First-principles data

Calculations on hexagonal FeB (iron monoboride) in P-6m2 with mBEEF yield an average volume per atom of 7.9 Å^3/atom. In experiments on FeB (Pnma), the volume is 8.23 Å³/atom (300 K, diffraction).
With PET-OMat-S+D3(BJ) (machine-learned potential), we obtain for RbKBrI in P4/mmm (-1.6% biaxial strain in the (110) plane) an average volume per atom of 41.2 Å^3/atom.